| formula | symmetry | experiment | method | remark | result |
|---|---|---|---|---|---|
| D022 TaPd3 | I4/mmm, #139 | a = 3.89 Å (TiAl3 type (DO22)) | HSE06+D3 | - | cell length a 3.835 angstrom; length of lattice vector c 7.872 angstrom |
| V2AlC MAX phase | - | - | PBE | - | C33 322 GPa; C44 148 GPa; C66 133 GPa |
| γ-InSe | R3m | formation enthalpy = -118 kJ/mol (at 298 K) | RPBE | it relaxed far from the starting structure | heat of formation -0.53 eV/atom |
| double perovskite Ba2GdNbO6 | I4/m, #87 | - | B3LYP | - | net magnetic moment μ 0.70 μB per atom |